Crystal  Space group  System  Theory  Remark  Result  lab value
Sr<sub>2</sub>MgH<sub>6</sub>  P-3m1  +2% uniaxial strain along [11-20]  PBEsol  -  volume 11.8 Å³ per atom  -
LaRhAuGa2  P4/nmm  -  MACE-MPA-0 (machine-learned potential)  -  volume 20.6 Å³ per atom  -
As<sub>2</sub>SSe<sub>2</sub>  R-3m  +2.4% uniaxial strain along [11-20]  r2SCAN+D3(BJ)  -  energy relative to the unstrained cell 4.257 meV/atom; uniaxial stress, positive in tension 2.580 GPa  -
BaSi<sub>2</sub>  P6/mmm  -  OFR2  -  volume 24.5 Å³ per atom  volume 26.87 Å³/atom (diffraction)
CaTiF<sub>6</sub>  Fm-3m  -  PBEsol+U  -  volume 17.5 Å³ per atom  CaTiF6 (R-3m): volume 16.99 Å³/atom (diffraction)
CaIrRhO<sub>6</sub>  P-31m  -  SOGGA  -  energy of formation -1.25 eV per atom  -
C12H16Cl2AuN4O2  P-1, #2  +0.8% biaxial strain in the (001) plane  optB88-vdW  doubtful: the average over energy may be far from the value at the Fermi level itself, and can even change the other way  density of states within about 0.4 eV of the Fermi level 0.074 states/eV per atom  -
HfCr<sub>2</sub>TiN<sub>2</sub>  Pm  -  SCAN  doubtful  net moment 0.36 μB per atom  -
Cs<sub>2</sub>AuBi  Cmcm  -  HSE06  -  elastic Debye temperature 78.71 K  -
Y<sub>4</sub>GeBiSe<sub>2</sub>  Imma  -  r2SCAN  -  longest distance from Y to its first shell of neighbours 3.077 Å  -
PdSn<sub>3</sub>  Pmmn  -1% biaxial strain in the (001) plane  optB88-vdW  -  theoretical band gap 0.00 eV  -
Cu7Ag2  P-31m  -  EAM (force field)  without LO-TO splitting  top optical phonon 217 cm⁻¹  -